## LaPdSi (P-6m2), +1.2% uniaxial strain along [1-100]
r2SCAN results
density of states within about 0.2 eV of the Fermi energy: 0.705 states/eV per atom
average Fermi velocity: 4.032 10⁵ m/s
E(ε) − E(0): 0.905 meV atom⁻¹
tension-positive uniaxial stress: 0.993 GPa

## cubic CdAg₅ (F4̄3m)
r2SCAN results
density of states within about 0.2 eV of the Fermi energy: 0.335 states/eV per atom

## monoclinic Ta₅Pt (C2/m), (100) biaxial strain, ε = +0.75%
r2SCAN results
density of states within about 0.2 eV of the Fermi energy: 0.618 states/eV per atom
E(ε) − E(0): 1.812 meV atom⁻¹
average in-plane stress (σxx + σyy)/2 (tensile > 0): 2.151 GPa

## cubic MgHfPd₂ (Fm3̄m)
rSCAN results
density of states within about 0.2 eV of the Fermi energy: 0.545 states/eV per atom
average Fermi velocity: 6.359 10⁵ m/s

## hexagonal ScPt₂Zn₃ (P6/mmm), (0001) biaxial strain, ε = -0.5%
WC results
density of states within about 0.2 eV of the Fermi energy: 0.547 states/eV per atom

## tetragonal Re₃Si₄ (I4/mmm), at a pressure of 8 GPa
HISS+SOC results
density of states within about 0.2 eV of the Fermi energy: 0.279 states/eV per atom

## SrAlAgSn2 (I-4m2)
HSE06 results
density of states within about 0.2 eV of the Fermi energy: 0.237 states/eV per atom

## Hf3TiC2N2 (Cmmm)
mBEEF results
density of states within about 0.2 eV of the Fermi energy: 0.270 states/eV per atom

## CaMn2P2 (P-3m1), -0.75% uniaxial strain along [0001]
TPSS results
density of states within about 0.2 eV of the Fermi energy: 0.607 states/eV per atom
spin polarization near the Fermi level: 16.56 %
maximum site-projected spin moment: 2.132 μB
experiment: unstrained CaMn2P2 (P-3m1): ordered moment = 4.2 μB (single crystal, for Mn, 6 K, single-crystal neutron diffraction)

## Au2CdPbS2Se2 (Fmm2)
PBEsol results
density of states within about 0.2 eV of the Fermi energy: 0.427 states/eV per atom

## hexagonal VSn (P6/mmm)
TPSS results
density of states within about 0.2 eV of the Fermi energy: 0.858 states/eV per atom

## ZrSi2CGe2 (Imm2), +1.5% biaxial strain in the (100) plane
v2-sregTM results
density of states within about 0.2 eV of the Fermi energy: 0.317 states/eV per atom

## rhombohedral GaGeSi₆ (R3)
vdW-DF results
density of states within about 0.2 eV of the Fermi energy: 0.189 states/eV per atom

## rhombohedral CSi₃Ge₄ (R3m)
r2SCAN results
density of states within about 0.2 eV of the Fermi energy: 0.051 states/eV per atom

## rhombohedral Sn₂ZrSe₆ (R3̄)
optB88-vdW results
density of states within about 0.2 eV of the Fermi energy: 0.160 states/eV per atom

## orthorhombic LaIrCu (Imma)
r2SCAN+rVV10 results
density of states within about 0.2 eV of the Fermi energy: 0.460 states/eV per atom